First-principles data

Q: What does GGA-PBEsol give for Mn substituting for Ni (next to 1 Bi, 2 In, 6 Ni and 2 Sb) in Ni6In2BiSb [Pmm2] (8.33% Mn)?
A: The density of states within about 0.4 eV of the Fermi level is 0.652 states/eV per atom, the spin polarisation near the Fermi level is -9.34 %, the net spin moment of the cell is 3.25 μB and the largest spin moment on one atom is 2.478 μB.

Q: What does r²SCAN give for a neutral gallium vacancy defect in rhombohedral GaBSb2 [R3m] (periodic cell with 28 atoms)?
A: The density of states within about 0.4 eV of the Fermi level is 0.172 states/eV per atom.

Task: estimate the DFT-LDA result for a chlorine dopant on a sulfur site (next to 3 W) in hexagonal NbWS4 [P-6m2] (+3% equibiaxial strain parallel to (0001), Cl doping level 6.25%).
Answer: density of states within about 0.4 eV of the Fermi level 0.411 states/eV per atom

Q: What does DFT-LDA give for a zinc dopant on a platinum site (site 2 of 2) in orthorhombic TaPt3 [Pmmn] (16.7% Zn substitution)?
A: The density of states within about 0.4 eV of the Fermi level is 0.462 states/eV per atom.

Task: estimate the GFN1-xTB (tight binding) result for a neutral Si vacancy (site 1 of 3) in Ge4Si3C [P3m1] (32-atom cell).
Answer: density of states within about 0.4 eV of the Fermi level 0.205 states/eV per atom

When CaMnSi (P4/nmm) is measured, the ordered moment is 3.3 μB (for Mn, roughly, by neutron diffraction).
Task: estimate the GGA-PBEsol result for tetragonal CaMnSi [P4/nmm].
Answer: density of states within about 0.4 eV of the Fermi level 0.710 states/eV per atom, spin polarisation near the Fermi level -19.54 % and largest spin moment on one atom 2.153 μB

Task: estimate the DFT-LDA result for hexagonal niobium diboride ((0001) biaxial strain, ε∥ = +1.2%).
Answer: density of states within about 0.4 eV of the Fermi level 0.318 states/eV per atom

Task: estimate the rSCAN result for an arsenic dopant on a silicon site in monoclinic Ti2SiGe [C2/m] (25% As substitution).
Answer: density of states within about 0.4 eV of the Fermi level 0.528 states/eV per atom

Q: What does r²SCAN give for Sn3Si4 [R3m] (remark: doubtful)?
A: The density of states within about 0.4 eV of the Fermi level is 0.127 states/eV per atom.

Task: estimate the GGA-PBEsol result for a platinum dopant on a copper site in orthorhombic Au3Cu [Cmmm] (12.5% Pt substitution).
Answer: density of states within about 0.4 eV of the Fermi level 0.291 states/eV per atom

Q: What does rVV10 give for Y2InCu [P4/mmm]?
A: The density of states within about 0.4 eV of the Fermi level is 0.887 states/eV per atom, the shear modulus (Hill average) is 30.17 GPa, the Young's modulus (Hill average) is 78.35 GPa, the energy of mixing from YCu and YIn in the Pm-3m structure is 65.26 meV/atom, the Poisson's ratio (Hill average) is 0.298 and the longitudinal speed of sound in a polycrystal is 4.169 km/s.

Task: estimate the GFN1-xTB (tight binding) result for a boron dopant on a carbon site in trigonal Si2CGe [P3m1] (1 out of 9).
Answer: density of states within about 0.4 eV of the Fermi level 0.103 states/eV per atom

Task: estimate the DFT-LDA result for a neutral germanium vacancy defect in tetragonal Si3CGe2 [I-4m2] (periodic cell with 30 atoms) (remark: doubtful).
Answer: density of states within about 0.4 eV of the Fermi level 0.075 states/eV per atom

Q: What does GGA-PBEsol give for a neutral Ti-on-Zr antisite (site 2 of 2) in HfZr2Ti2N5 [Cm] (30-atom cell)?
A: The density of states within about 0.4 eV of the Fermi level is 0.387 states/eV per atom.

Task: estimate the GGA-PBE result for FeCoGaAl [P4mm].
Answer: density of states within about 0.4 eV of the Fermi level 0.755 states/eV per atom, spin polarisation near the Fermi level -37.02 % and largest spin moment on one atom 0.520 μB

Task: estimate the GGA-PBEsol result for neutral tantalum on the vanadium site in tetragonal VTaC2 [I41/amd] (periodic cell with 32 atoms).
Answer: density of states within about 0.4 eV of the Fermi level 0.454 states/eV per atom